Computed values

r2SCAN+SOC gives the (010) surface of Zr2TiC2 [C2/m] (7.0 Å film) an average DOS within approximately ±0.2 eV of the Fermi level of 0.512 states/eV per atom. HSE06 gives Pb on the Ga site (next to 2 As and 2 Se) in AgGa<sub>3</sub>As<sub>2</sub>Se<sub>2</sub> [P-4m2] (substitution level 1/12) a computed HOMO-LUMO gap of 0.000 eV. HSE06 predicts that Y<sub>3</sub>AgAl<sub>3</sub>Ge<sub>2</sub> [P-62m] has an average DOS within approximately ±0.2 eV of the Fermi level of 0.353 states/eV per atom. r2SCAN predicts that Ru on the vanadium site in A15 V<sub>3</sub>Pt (substitution level 1/24) has a substitution energy E<sub>sub</sub> of 0.15 eV. HSE06 gives the WIrRh (010) surface [P2<sub>1</sub>/m] (8.7-Å-thick slab) (remark: doubtful: it includes the strain energy of another functional's geometry) a surface energy γ of 2.87 J m-2. r2SCAN predicts that the CaCu<sub>2</sub>Si (10-10) surface [P6<sub>3</sub>/mmc] (10.5-Å-thick slab) has an electron work function of 3.46 eV. SCAN+rVV10 predicts that 1T-tantalum disulfide has an average volume per atom of 19.3 Å3/atom. Experimentally, TaS2 (Fmm2) has a volume of 35.06 Å³/atom (diffraction). PBEsol gives P substituting for O (site 2 of 4) in α-Cu3V2O8 [P-1] (1 in 16) an avg. dopant–NN distance (3 neighbors) of 2.041 angstrom and a relative change in mean atomic volume of 12.56 %.